First-principles data

Compound & Symmetry & System & Functional & Remark & Result & experiment \\
\hline
rhombohedral Nb3Br8 & R-3m & - & rVV10 & - & V/N 26 Å3/atom & volume 25.64 Å³/atom (diffraction) \\
wolframite-type MgWO4 & P2/c & - & GGA-PBEsol & the highest polar mode's & TO phonon wavenumber at the Brillouin zone centre 856 1/cm & - \\
cubic PdGa & P213 & - & HSEsol & - & θD 342 K & - \\
Li2In2SiS6 & Cc & - & r2SCANh & - & V/N 22 Å3/atom & volume 21.87 Å³/atom (296 K, diffraction) \\
L21 Co2FeGa & - & - & GGA-PBEsol & - & V/N 11 Å3/atom & volume 11.80 Å³/atom (diffraction) \\
tetragonal Pb4Ga4GeS12 & P-421c & - & r2SCAN-L & - & V/N 24 Å3/atom & volume 23.43 Å³/atom (293 K, diffraction) \\
K2CrO4 & Pnma & - & r2SCAN+D3 & - & static dielectric constant κ 7 & static permittivity 7.31 (291 K, at 63 MHz, powder value converted to compact solid, high-frequency powder measurement) \\
ThOS & P4/nmm & - & optB88-vdW & - & cell length a 3.981 Å; length of lattice vector c 6.797 Å & a = 3.973, c = 6.733 Å (PbFCl type, single crystal) \\
demicheleite-(I) (BiSI) & Pnma & - & r2SCAN, corrected for spin-orbit coupling & - & ΔHf -0.4 eV atom⁻¹ & formation enthalpy -116.3 kJ/mol (powder, 298 K, decomposition pressure measurements) \\
tetragonal ScAu2 & I4/mmm & on the r2SCAN structure & RPA & - & cohesive energy per atom 4.33 eV atom⁻¹ & - \\
monoclinic Ba2GaSe4 & P21/c & - & B3LYP & - & V/N 33 Å3/atom & - \\
CeS & Fm-3m & - & revPBE & - & V/N 24 Å3/atom & volume 24.11 Å³/atom (diffraction) \\